Relaxed structures from a DFT study of S on O's site in La2O3 (Ia-3)

They can include metastable forms and reference structures, such as a clean host or a free molecule. Learned potentials proposed many of the starting structures, and made any amorphous part.

A periodic cell (La64O95S, charge +2), relaxed in r2SCAN:
160
Lattice="-11.3787 -11.3787 0 -11.3787 0 -11.3787 0 -11.3787 -11.3787" pbc="T T T"
O -12.94 -12.857 -21.647
O -15.899 -15.485 -21.33
O -18.506 -18.225 -21.227
La -13.964 -11.412 -20.01
La -14.551 -17.066 -19.917
La -17.072 -14.222 -19.619
La -11.38 -8.534 -19.598
O -18.508 -15.888 -18.665
O -15.631 -12.556 -18.667
O -18.2 -21.152 -18.551
O -15.926 -18.639 -18.532
O -12.573 -12.994 -18.545
O -9.922 -10.176 -18.494
O -21.007 -18.453 -18.405
O -13.103 -10.008 -18.397
O -15.48 -15.602 -18.25
La -19.76 -20.094 -17.22
La -11.52 -11.493 -17.2
La -14.237 -19.579 -17.068
La -11.394 -17.053 -17.069
La -17.044 -17.031 -17.065
La -19.879 -14.535 -17.082
La -14.287 -13.912 -17.067
S -11.318 -8.577 -16.267
O -15.53 -21.296 -15.907
O -18.632 -18.488 -15.92
O -12.976 -15.585 -15.911
O -9.832 -12.717 -15.91
O -15.483 -9.924 -15.927
O -12.547 -18.636 -15.618
O -18.225 -15.463 -15.598
O -15.922 -12.957 -15.6
O -15.611 -18.23 -15.475
O -21.278 -15.93 -15.519
O -9.923 -15.855 -15.482
O -12.866 -12.518 -15.515
O -7.303 -10.15 -15.525
O -12.394 -7.465 -15.549
La -17.078 -19.897 -14.552
La -11.403 -14.211 -14.553
La -13.903 -17.058 -14.228
La -19.576 -17.043 -14.213
La -8.791 -11.463 -14.161
La -14.569 -11.378 -14.214
La -3.173 -11.376 -14.23
La -13.898 -5.663 -14.204
La -11.379 -19.903 -13.92
La -17.073 -14.209 -13.883
La -5.666 -14.242 -13.91
La -11.4 -8.504 -13.475
O -12.85 -21.584 -12.993
O -9.914 -18.221 -12.989
O -15.609 -15.898 -12.954
O -7.158 -12.544 -13.016
O -18.535 -12.526 -12.948
O -12.854 -10.252 -12.883
O -4.545 -9.794 -12.863
O -9.9 -6.802 -12.874
O -12.537 -4.114 -12.853
O -12.545 -15.46 -12.85
O -21.59 -12.98 -12.85
O -10.191 -12.971 -12.841
O -15.916 -9.791 -12.838
O -6.843 -7.254 -12.837
O -12.971 -18.52 -12.561
O -9.758 -9.931 -12.576
O -18.659 -15.587 -12.529
O -7.248 -15.609 -12.547
O -15.487 -12.833 -12.529
O -4.113 -12.842 -12.543
O -12.987 -7.129 -12.473
La -8.538 -19.591 -11.411
La -11.388 -17.077 -11.397
La -17.059 -17.043 -11.37
La -14.229 -14.55 -11.377
La -19.908 -13.874 -11.373
La -8.528 -13.926 -11.371
La -17.085 -11.379 -11.375
La -5.688 -11.366 -11.391
La -2.84 -8.845 -11.405
La -17.052 -5.707 -11.408
La -14.212 -3.163 -11.391
La -11.388 -11.443 -11.325
La -14.274 -8.902 -11.316
La -8.478 -8.17 -11.331
La -11.361 -5.618 -11.313
O -9.822 -15.585 -10.266
O -12.961 -12.847 -10.2
O -18.671 -9.916 -10.206
O -7.274 -9.912 -10.226
O -15.483 -7.159 -10.215
O -4.101 -7.142 -10.217
O -9.787 -4.2 -10.189
O -10.226 -18.667 -9.955
O -1.15 -9.783 -9.954
O -15.907 -15.475 -9.903
O -6.853 -12.958 -9.945
O -18.241 -12.94 -9.892
O -12.524 -9.81 -9.906
O -10.217 -7.266 -9.906
O -12.846 -15.916 -9.791
O -9.914 -12.559 -9.789
O -15.609 -10.227 -9.778
O -4.251 -10.211 -9.843
O -7.149 -6.841 -9.777
O -12.838 -4.503 -9.781
O -9.926 -1.117 -9.774
La -11.388 -14.234 -8.863
La -17.062 -8.52 -8.886
La -5.684 -8.534 -8.87
La -11.37 -2.832 -8.873
La -8.802 -17.025 -8.632
La -19.591 -11.381 -8.535
La -13.901 -11.384 -8.497
La -8.208 -11.377 -8.536
La -8.855 -5.674 -8.499
La -3.166 -5.684 -8.538
La -11.383 -8.528 -8.191
La -5.691 -2.841 -8.198
O -9.916 -10.217 -7.279
O -1.438 -6.865 -7.252
O -12.852 -6.841 -7.272
O -10.208 -15.474 -7.163
O -15.612 -12.54 -7.242
O -6.849 -9.79 -7.162
O -4.523 -7.296 -7.153
O -7.154 -4.514 -7.246
O -12.549 -12.977 -7.147
O -10.215 -4.076 -7.142
O -7.276 -12.836 -6.87
O -4.103 -4.228 -6.851
O -12.968 -9.919 -6.833
O -9.799 -7.136 -6.838
O -7.281 -1.446 -6.846
La -11.266 -17.025 -5.784
La -2.906 -8.29 -5.785
La -14.212 -13.91 -5.684
La -11.37 -11.386 -5.691
La -5.707 -11.384 -5.702
La -8.537 -8.859 -5.691
La -5.678 -5.68 -5.685
La -8.543 -3.152 -5.689
La -5.693 -0.013 -5.683
O -1.55 -4.309 -4.552
O -9.789 -12.852 -4.536
O -7.25 -7.141 -4.54
O -10.222 -9.8 -4.241
O -6.848 -4.09 -4.234
O -4.538 -1.585 -4.23
O -12.841 -12.569 -4.102
O -7.152 -10.211 -4.113
O -4.141 -6.878 -4.135
La -11.361 -14.231 -3.187
La -5.687 -8.535 -3.187
La -8.86 -11.376 -2.858
La -8.21 -5.686 -2.86
O -4.183 -4.552 -1.646
O -6.842 -7.268 -1.494
O -9.792 -9.915 -1.189
La -11.381 -11.364 -0.036

A periodic cell (La64O95S, charge +4), relaxed in r2SCAN:
160
Lattice="-11.3787 -11.3787 0 -11.3787 0 -11.3787 0 -11.3787 -11.3787" pbc="T T T"
O -12.992 -12.833 -21.57
O -15.922 -15.508 -21.298
O -18.505 -18.231 -21.176
La -14.554 -17.067 -19.909
La -13.958 -11.369 -19.95
La -17.092 -14.23 -19.602
La -11.397 -8.503 -19.591
O -18.522 -15.91 -18.645
O -15.626 -12.559 -18.649
O -18.196 -21.125 -18.537
O -15.92 -18.631 -18.532
O -12.581 -13.011 -18.493
O -9.882 -10.177 -18.539
O -21.171 -18.537 -18.212
O -15.458 -15.588 -18.21
O -12.92 -9.975 -18.204
La -11.34 -11.499 -17.368
La -19.739 -20.145 -17.199
La -14.243 -19.588 -17.066
La -17.063 -17.052 -17.055
La -11.413 -17.051 -17.084
La -19.925 -14.543 -17.07
La -14.325 -13.951 -17.108
O -15.579 -9.903 -15.954
O -15.547 -21.289 -15.902
O -18.645 -18.51 -15.93
O -12.953 -15.478 -15.857
O -9.884 -12.753 -15.864
O -12.565 -18.608 -15.614
O -18.239 -15.478 -15.596
O -15.94 -12.981 -15.618
O -12.454 -7.309 -15.636
O -15.623 -18.231 -15.466
O -21.315 -15.917 -15.491
O -9.928 -15.891 -15.46
O -7.34 -10.175 -15.509
O -12.774 -12.181 -15.257
La -17.084 -19.903 -14.533
La -11.295 -14.339 -14.444
S -11.796 -11.242 -14.371
La -13.916 -17.063 -14.212
La -19.579 -17.026 -14.232
La -14.969 -11.373 -14.233
La -3.174 -11.367 -14.22
La -13.913 -5.658 -14.244
La -8.737 -11.542 -14.117
La -11.395 -19.896 -13.9
La -17.128 -14.261 -13.857
La -5.644 -14.255 -13.909
La -11.345 -8.267 -13.862
O -12.771 -10.402 -13.391
O -12.857 -21.577 -12.954
O -7.094 -12.574 -12.955
O -9.928 -18.211 -12.95
O -15.626 -15.907 -12.948
O -18.547 -12.52 -12.944
O -9.917 -6.775 -12.947
O -12.538 -15.487 -12.82
O -21.625 -12.96 -12.82
O -15.922 -9.772 -12.833
O -4.552 -9.786 -12.842
O -6.882 -7.26 -12.844
O -12.555 -4.134 -12.833
O -10.018 -13.175 -12.73
O -9.862 -9.925 -12.747
O -12.911 -7.244 -12.577
O -12.984 -18.516 -12.54
O -18.685 -15.585 -12.529
O -7.214 -15.644 -12.54
O -15.559 -12.845 -12.504
O -4.087 -12.845 -12.546
La -8.55 -19.585 -11.381
La -11.394 -17.092 -11.351
La -14.248 -14.567 -11.364
La -19.949 -13.878 -11.374
La -5.663 -11.38 -11.362
La -0.026 -11.355 -11.378
La -2.863 -8.838 -11.385
La -8.528 -8.198 -11.376
La -17.052 -5.717 -11.399
La -5.71 -5.688 -11.362
La -14.236 -3.168 -11.373
La -8.434 -14.021 -11.29
La -11.27 -11.508 -11.303
La -17.131 -11.388 -11.32
La -14.271 -8.856 -11.328
La -11.383 -5.644 -11.326
O -12.915 -12.846 -10.275
O -7.314 -9.918 -10.265
O -9.793 -15.646 -10.179
O -18.663 -9.913 -10.189
O -15.416 -7.191 -10.239
O -4.141 -7.145 -10.213
O -9.823 -4.211 -10.203
O -12.506 -9.835 -10.048
O -10.219 -18.67 -9.898
O -15.933 -15.476 -9.907
O -18.267 -12.946 -9.891
O -6.815 -12.936 -9.888
O -1.192 -9.785 -9.892
O -10.228 -7.276 -9.931
O -12.865 -15.908 -9.781
O -9.918 -12.554 -9.781
O -15.588 -10.2 -9.812
O -4.25 -10.205 -9.78
O -7.192 -6.859 -9.805
O -12.852 -4.531 -9.786
O -9.949 -1.127 -9.73
La -17.052 -8.517 -8.875
La -5.714 -8.518 -8.863
La -11.396 -2.86 -8.879
La -11.387 -14.266 -8.845
La -8.841 -17.078 -8.531
La -19.58 -11.386 -8.544
La -13.892 -11.399 -8.548
La -8.221 -11.362 -8.541
La -8.879 -5.689 -8.523
La -3.197 -5.692 -8.532
La -11.399 -8.53 -8.223
La -5.699 -2.85 -8.198
O -15.627 -12.514 -7.28
O -9.948 -10.199 -7.296
O -1.481 -6.877 -7.28
O -12.861 -6.839 -7.274
O -7.18 -4.515 -7.259
O -10.212 -15.489 -7.155
O -12.56 -12.969 -7.176
O -6.896 -9.783 -7.172
O -4.536 -7.29 -7.146
O -10.23 -4.071 -7.138
O -7.307 -12.838 -6.874
O -12.996 -9.914 -6.899
O -9.846 -7.135 -6.856
O -4.126 -4.219 -6.851
O -7.31 -1.443 -6.831
La -5.778 -11.359 -5.756
La -11.391 -17.026 -5.726
La -14.23 -13.887 -5.696
La -11.393 -11.379 -5.697
La -8.586 -8.847 -5.697
La -2.859 -8.221 -5.698
La -5.696 -5.681 -5.701
La -8.529 -3.177 -5.693
La -5.685 -0.025 -5.681
O -9.817 -12.843 -4.527
O -7.294 -7.138 -4.535
O -1.613 -4.234 -4.527
O -10.25 -9.789 -4.236
O -6.864 -4.091 -4.232
O -4.546 -1.572 -4.236
O -12.856 -12.536 -4.115
O -7.178 -10.211 -4.116
O -4.207 -6.848 -4.124
La -11.392 -14.215 -3.168
La -5.753 -8.48 -3.212
La -8.889 -11.368 -2.846
La -8.209 -5.688 -2.834
O -4.2 -4.553 -1.596
O -6.865 -7.28 -1.472
O -9.815 -9.904 -1.158

A periodic cell (La64O95S, charge -1, atomic moments summing to 0.4 μB), relaxed in r2SCAN:
160
Lattice="-11.3787 -11.3787 0 -11.3787 0 -11.3787 0 -11.3787 -11.3787" pbc="T T T"
O -12.95 -12.827 -21.625
O -18.549 -18.191 -21.29
O -15.913 -15.467 -21.3
La -14.551 -17.061 -19.91
La -13.938 -11.389 -19.948
La -17.084 -14.206 -19.595
La -11.357 -8.566 -19.567
O -9.867 -10.276 -18.808
O -18.542 -15.812 -18.667
O -18.085 -21.326 -18.606
O -12.614 -13.049 -18.591
O -15.63 -12.53 -18.645
O -15.816 -18.668 -18.543
O -21.195 -18.525 -18.283
O -15.503 -15.611 -18.258
O -12.981 -9.996 -18.28
La -19.65 -20.099 -17.321
La -11.37 -11.551 -17.266
La -14.216 -19.587 -17.06
La -17.116 -17.119 -17.14
La -11.379 -17.052 -17.065
La -19.912 -14.555 -17.06
La -14.272 -13.928 -17.069
La -17.07 -11.375 -17.057
La -11.327 -5.778 -16.983
O -15.468 -21.318 -15.899
O -18.616 -18.535 -15.852
O -12.966 -15.604 -15.907
O -9.77 -12.82 -15.908
O -15.475 -9.927 -15.881
S -10.454 -9.415 -15.811
O -12.519 -18.639 -15.603
O -18.236 -15.5 -15.601
O -15.912 -12.962 -15.597
O -15.594 -18.253 -15.485
O -9.915 -15.89 -15.477
O -12.834 -12.561 -15.549
O -7.138 -10.223 -15.528
O -21.275 -15.917 -15.446
O -12.646 -7.181 -15.444
La -17.061 -19.924 -14.551
La -11.379 -14.206 -14.554
La -19.573 -17.092 -14.208
La -13.895 -17.072 -14.229
La -14.519 -11.383 -14.226
La -3.161 -11.386 -14.216
La -8.855 -11.344 -14.218
La -13.938 -5.627 -14.208
La -11.375 -19.91 -13.898
La -17.053 -14.249 -13.902
La -5.708 -14.2 -13.894
La -11.521 -8.392 -13.593
O -12.833 -21.598 -12.965
O -9.915 -18.225 -12.978
O -18.516 -12.557 -12.979
O -7.18 -12.496 -12.98
O -15.592 -15.927 -12.945
O -12.904 -10.214 -12.861
O -9.928 -6.764 -12.854
O -12.528 -15.472 -12.839
O -21.578 -12.963 -12.842
O -10.226 -12.931 -12.846
O -15.925 -9.809 -12.834
O -4.519 -9.794 -12.84
O -6.841 -7.298 -12.809
O -12.546 -4.054 -12.815
O -7.297 -15.579 -12.553
O -12.964 -18.531 -12.541
O -18.625 -15.625 -12.528
O -15.453 -12.856 -12.548
O -4.13 -12.817 -12.521
O -9.821 -9.889 -12.498
O -13.076 -7.052 -12.399
La -8.53 -19.581 -11.395
La -11.359 -17.073 -11.37
La -5.699 -17.045 -11.394
La -14.209 -14.567 -11.364
La -19.891 -13.91 -11.397
La -8.554 -13.886 -11.373
La -22.735 -11.37 -11.374
La -17.053 -11.393 -11.383
La -5.712 -11.352 -11.387
La -2.836 -8.863 -11.382
La -5.667 -5.704 -11.363
La -14.243 -3.139 -11.372
La -11.392 -11.387 -11.344
La -14.301 -8.877 -11.302
La -8.532 -8.185 -11.345
La -11.389 -5.617 -11.317
O -18.649 -9.921 -10.254
O -9.795 -15.595 -10.228
O -12.963 -12.859 -10.191
O -7.279 -9.899 -10.2
O -4.088 -7.168 -10.191
O -15.525 -7.132 -10.2
O -9.776 -4.222 -10.199
O -10.226 -18.676 -9.93
O -15.878 -15.521 -9.898
O -18.19 -13.017 -9.941
O -6.862 -12.944 -9.93
O -12.547 -9.79 -9.887
O -1.175 -9.799 -9.929
O -10.227 -7.258 -9.886
O -12.827 -15.936 -9.776
O -9.921 -12.546 -9.772
O -15.609 -10.241 -9.78
O -4.247 -10.221 -9.805
O -7.14 -6.845 -9.763
O -12.847 -4.486 -9.769
O -9.895 -1.189 -9.821
La -11.368 -2.841 -8.886
La -11.361 -14.26 -8.831
La -17.113 -8.47 -8.848
La -5.675 -8.536 -8.837
La -19.529 -11.425 -8.569
La -8.812 -17.105 -8.505
La -13.897 -11.389 -8.511
La -8.209 -11.372 -8.524
La -8.853 -5.688 -8.512
La -3.134 -5.73 -8.497
La -11.381 -8.529 -8.191
La -5.662 -2.886 -8.2
O -15.578 -12.592 -7.268
O -9.912 -10.211 -7.27
O -12.816 -6.83 -7.274
O -7.135 -4.56 -7.261
O -1.449 -6.889 -7.19
O -10.231 -15.512 -7.107
O -12.519 -12.965 -7.141
O -6.848 -9.785 -7.141
O -4.485 -7.321 -7.116
O -10.206 -4.075 -7.145
O -7.246 -1.523 -6.852
O -7.287 -12.811 -6.837
O -12.953 -9.921 -6.835
O -9.787 -7.14 -6.831
O -4.08 -4.263 -6.838
La -14.189 -13.919 -5.682
La -11.372 -11.383 -5.684
La -8.537 -8.861 -5.681
La -5.668 -5.722 -5.68
La -8.505 -3.185 -5.681
La -5.67 -0.054 -5.678
La -2.78 -8.243 -5.619
O -9.79 -12.838 -4.523
O -7.278 -7.155 -4.536
O -1.555 -4.218 -4.52
O -10.219 -9.794 -4.226
O -6.83 -4.114 -4.225
O -4.493 -1.621 -4.211
O -12.827 -12.536 -4.098
O -7.156 -10.215 -4.103
O -4.244 -6.853 -4.084
La -11.366 -14.225 -3.168
La -5.689 -8.537 -3.166
La -8.204 -5.687 -2.85
La -8.856 -11.383 -2.845
O -4.261 -4.463 -1.584
O -6.843 -7.256 -1.494
O -9.793 -9.918 -1.178

A periodic cell (La64O95S, charge +1, atomic moments summing to 0.8 μB), relaxed in r2SCAN:
160
Lattice="-11.3787 -11.3787 0 -11.3787 0 -11.3787 0 -11.3787 -11.3787" pbc="T T T"
O -12.945 -12.844 -21.646
O -15.916 -15.482 -21.312
O -18.527 -18.226 -21.211
La -13.956 -11.401 -19.994
La -14.565 -17.061 -19.916
La -17.083 -14.216 -19.608
La -11.359 -8.56 -19.585
O -18.52 -15.891 -18.662
O -15.637 -12.545 -18.666
O -9.874 -10.262 -18.69
O -18.156 -21.202 -18.577
O -12.589 -13.011 -18.576
O -15.93 -18.645 -18.531
O -21.017 -18.49 -18.38
O -13.063 -10.004 -18.365
O -15.489 -15.6 -18.244
La -19.743 -20.137 -17.252
La -11.45 -11.511 -17.244
La -14.24 -19.582 -17.07
La -22.66 -17.128 -17.054
La -17.054 -17.039 -17.069
La -11.395 -17.047 -17.07
La -19.905 -14.553 -17.076
La -14.274 -13.901 -17.076
S -11.028 -8.872 -16.177
O -15.524 -21.302 -15.911
O -18.629 -18.513 -15.941
O -12.978 -15.586 -15.912
O -9.803 -12.74 -15.917
O -15.481 -9.922 -15.909
O -12.548 -18.639 -15.619
O -18.223 -15.477 -15.601
O -15.915 -12.956 -15.604
O -15.612 -18.233 -15.475
O -21.271 -15.924 -15.485
O -9.923 -15.861 -15.483
O -12.843 -12.523 -15.544
O -7.275 -10.177 -15.538
O -12.586 -7.235 -15.436
La -17.084 -19.911 -14.563
La -11.399 -14.203 -14.561
La -19.575 -17.068 -14.218
La -13.897 -17.06 -14.227
La -14.541 -11.372 -14.228
La -8.834 -11.411 -14.181
La -3.176 -11.38 -14.23
La -13.923 -5.642 -14.204
La -11.38 -19.907 -13.917
La -17.061 -14.222 -13.892
La -5.696 -14.222 -13.906
La -11.466 -8.432 -13.513
O -12.848 -21.59 -12.988
O -9.919 -18.223 -12.986
O -15.601 -15.909 -12.954
O -18.526 -12.541 -12.97
O -7.19 -12.511 -13.014
O -12.539 -15.46 -12.852
O -21.585 -12.972 -12.855
O -12.877 -10.235 -12.87
O -4.546 -9.792 -12.864
O -9.906 -6.769 -12.861
O -10.213 -12.943 -12.849
O -15.918 -9.799 -12.841
O -6.847 -7.276 -12.84
O -12.55 -4.079 -12.834
O -12.971 -18.523 -12.557
O -9.794 -9.899 -12.577
O -18.643 -15.61 -12.539
O -7.278 -15.593 -12.544
O -15.467 -12.842 -12.546
O -4.132 -12.829 -12.539
O -13.03 -7.085 -12.421
La -8.543 -19.588 -11.401
La -17.048 -17.063 -11.371
La -11.385 -17.074 -11.393
La -14.222 -14.558 -11.373
La -19.902 -13.896 -11.394
La -8.549 -13.902 -11.375
La -17.069 -11.393 -11.393
La -5.706 -11.355 -11.392
La -2.842 -8.851 -11.402
La -14.235 -3.151 -11.382
La -11.396 -11.413 -11.331
La -14.282 -8.889 -11.32
La -8.504 -8.172 -11.34
La -11.377 -5.609 -11.312
O -9.822 -15.58 -10.256
O -12.963 -12.85 -10.199
O -18.651 -9.921 -10.243
O -7.283 -9.905 -10.22
O -15.507 -7.152 -10.211
O -4.093 -7.154 -10.205
O -9.782 -4.209 -10.193
O -10.235 -18.661 -9.95
O -15.891 -15.504 -9.902
O -18.209 -12.988 -9.929
O -6.862 -12.955 -9.943
O -12.537 -9.801 -9.9
O -1.161 -9.784 -9.949
O -10.225 -7.263 -9.901
O -12.84 -15.923 -9.789
O -9.923 -12.551 -9.783
O -15.611 -10.229 -9.784
O -4.254 -10.213 -9.838
O -7.143 -6.844 -9.775
O -12.851 -4.492 -9.77
O -9.905 -1.154 -9.813
La -17.067 -8.523 -8.893
La -5.674 -8.534 -8.852
La -11.366 -2.83 -8.885
La -11.387 -14.244 -8.844
La -8.833 -17.029 -8.603
La -19.558 -11.409 -8.569
La -13.899 -11.388 -8.506
La -8.213 -11.371 -8.534
La -8.857 -5.681 -8.509
La -3.142 -5.712 -8.516
La -11.388 -8.525 -8.194
La -5.676 -2.868 -8.201
O -15.604 -12.556 -7.256
O -9.922 -10.212 -7.278
O -12.858 -6.837 -7.272
O -7.148 -4.537 -7.254
O -6.854 -9.787 -7.157
O -1.414 -6.882 -7.223
O -10.227 -15.505 -7.138
O -12.545 -12.967 -7.146
O -4.485 -7.312 -7.131
O -10.212 -4.072 -7.144
O -7.285 -12.836 -6.862
O -7.263 -1.478 -6.856
O -12.974 -9.915 -6.837
O -9.806 -7.134 -6.837
O -4.092 -4.247 -6.85
La -14.206 -13.919 -5.683
La -11.379 -11.381 -5.687
La -5.701 -11.374 -5.697
La -8.541 -8.857 -5.689
La -2.81 -8.271 -5.687
La -5.668 -5.705 -5.682
La -8.521 -3.164 -5.688
La -5.69 -0.038 -5.688
O -9.795 -12.848 -4.541
O -7.269 -7.147 -4.538
O -1.545 -4.264 -4.547
O -10.223 -9.797 -4.238
O -6.843 -4.102 -4.229
O -4.529 -1.598 -4.225
O -12.844 -12.555 -4.103
O -7.156 -10.213 -4.115
O -4.204 -6.86 -4.105
La -11.367 -14.231 -3.185
La -5.69 -8.534 -3.18
La -8.861 -11.381 -2.859
La -8.212 -5.686 -2.857
O -4.234 -4.511 -1.61
O -6.85 -7.261 -1.482
O -9.794 -9.914 -1.186
La -11.372 -11.369 -0.025
La -5.695 -5.689 -0.019

A periodic cell (La64O95S, charge +3, atomic moments summing to 0.8 μB), relaxed in r2SCAN:
160
Lattice="-11.3787 -11.3787 0 -11.3787 0 -11.3787 0 -11.3787 -11.3787" pbc="T T T"
O -12.986 -12.831 -21.586
O -15.897 -15.487 -21.315
O -18.499 -18.224 -21.208
La -13.934 -11.405 -19.962
La -14.544 -17.07 -19.901
La -17.055 -14.218 -19.602
La -11.344 -8.494 -19.583
O -18.498 -15.879 -18.651
O -15.604 -12.541 -18.65
O -18.185 -21.148 -18.541
O -15.924 -18.638 -18.522
O -12.559 -12.997 -18.536
O -21.01 -18.422 -18.358
O -9.919 -10.155 -18.438
O -15.469 -15.598 -18.231
O -13.034 -9.991 -18.248
La -19.72 -20.102 -17.206
La -11.425 -11.603 -17.167
La -14.236 -19.586 -17.057
La -17.035 -17.031 -17.053
La -19.875 -14.529 -17.065
La -11.395 -17.063 -17.05
La -14.274 -13.919 -17.041
La -5.691 -11.398 -17.038
S -11.388 -8.641 -16.438
O -15.533 -21.297 -15.886
O -18.624 -18.488 -15.905
O -12.973 -15.592 -15.882
O -9.795 -12.754 -15.882
O -15.503 -9.91 -15.934
O -12.552 -18.644 -15.599
O -18.227 -15.465 -15.588
O -15.909 -12.953 -15.59
O -12.38 -7.582 -15.647
O -15.611 -18.235 -15.46
O -21.297 -15.939 -15.524
O -9.92 -15.867 -15.468
O -12.831 -12.528 -15.5
O -7.312 -10.144 -15.511
La -17.074 -19.895 -14.529
La -11.392 -14.238 -14.514
La -13.905 -17.071 -14.205
La -19.581 -17.042 -14.215
La -14.559 -11.371 -14.222
La -3.166 -11.372 -14.212
La -13.912 -5.648 -14.19
La -8.768 -11.481 -14.14
La -11.384 -19.907 -13.899
La -17.075 -14.208 -13.876
La -5.667 -14.237 -13.897
La -11.395 -8.537 -13.536
O -9.918 -18.224 -12.965
O -7.14 -12.542 -12.987
O -12.848 -21.589 -12.943
O -15.614 -15.895 -12.948
O -18.54 -12.529 -12.938
O -12.838 -10.248 -12.897
O -9.918 -6.835 -12.909
O -12.544 -15.47 -12.828
O -21.613 -12.971 -12.82
O -10.174 -12.977 -12.823
O -15.907 -9.797 -12.842
O -4.54 -9.791 -12.832
O -6.854 -7.247 -12.833
O -12.551 -4.119 -12.844
O -9.765 -9.933 -12.604
O -12.97 -18.529 -12.529
O -18.67 -15.587 -12.527
O -7.24 -15.608 -12.531
O -15.481 -12.823 -12.538
O -4.103 -12.847 -12.535
O -12.961 -7.157 -12.533
La -11.375 -22.732 -11.377
La -8.537 -19.587 -11.392
La -11.388 -17.074 -11.379
La -17.069 -17.043 -11.369
La -14.234 -14.543 -11.374
La -19.914 -13.875 -11.367
La -17.082 -11.378 -11.372
La -5.669 -11.38 -11.365
La -2.844 -8.846 -11.375
La -17.048 -5.707 -11.391
La -14.222 -3.164 -11.37
La -8.514 -13.929 -11.348
La -11.38 -11.44 -11.321
La -14.26 -8.899 -11.327
La -8.489 -8.178 -11.342
La -11.361 -5.639 -11.327
O -9.813 -15.587 -10.247
O -12.957 -12.841 -10.205
O -18.665 -9.913 -10.192
O -7.274 -9.916 -10.233
O -15.464 -7.158 -10.217
O -4.115 -7.144 -10.208
O -9.797 -4.211 -10.194
O -10.215 -18.657 -9.919
O -15.916 -15.467 -9.901
O -6.843 -12.959 -9.92
O -18.249 -12.933 -9.882
O -12.523 -9.809 -9.911
O -1.154 -9.78 -9.869
O -10.223 -7.271 -9.916
O -12.852 -15.911 -9.781
O -9.911 -12.553 -9.782
O -15.601 -10.224 -9.786
O -4.229 -10.226 -9.791
O -7.166 -6.842 -9.786
O -12.835 -4.514 -9.791
O -9.932 -1.123 -9.742
La -11.395 -14.223 -8.865
La -17.044 -8.518 -8.882
La -5.716 -8.535 -8.881
La -11.367 -2.856 -8.867
La -8.785 -17.01 -8.612
La -19.584 -11.378 -8.522
La -13.898 -11.383 -8.5
La -8.208 -11.372 -8.527
La -8.866 -5.688 -8.503
La -3.182 -5.664 -8.544
La -11.381 -8.535 -8.188
La -5.693 -2.83 -8.19
O -9.915 -10.221 -7.262
O -1.467 -6.87 -7.255
O -12.848 -6.846 -7.259
O -10.206 -15.452 -7.162
O -15.615 -12.529 -7.231
O -6.845 -9.79 -7.152
O -4.58 -7.27 -7.165
O -7.16 -4.514 -7.246
O -12.553 -12.98 -7.138
O -10.222 -4.074 -7.134
O -7.271 -12.835 -6.86
O -12.969 -9.921 -6.833
O -9.8 -7.139 -6.833
O -4.113 -4.223 -6.843
O -7.287 -1.442 -6.836
La -11.292 -16.971 -5.81
La -3.021 -8.236 -5.79
La -14.223 -13.904 -5.678
La -11.376 -11.382 -5.678
La -5.719 -11.388 -5.686
La -8.538 -8.857 -5.681
La -5.707 -5.657 -5.677
La -8.531 -3.167 -5.679
O -9.791 -12.854 -4.515
O -7.253 -7.137 -4.517
O -1.563 -4.319 -4.541
O -10.222 -9.798 -4.223
O -6.848 -4.089 -4.219
O -4.536 -1.583 -4.215
O -12.842 -12.574 -4.087
O -7.155 -10.209 -4.092
O -4.135 -6.871 -4.141
La -11.362 -14.228 -3.17
La -5.698 -8.533 -3.168
La -8.869 -11.374 -2.84
La -8.213 -5.684 -2.834
O -4.181 -4.552 -1.633
O -6.843 -7.273 -1.472
O -9.801 -9.917 -1.155
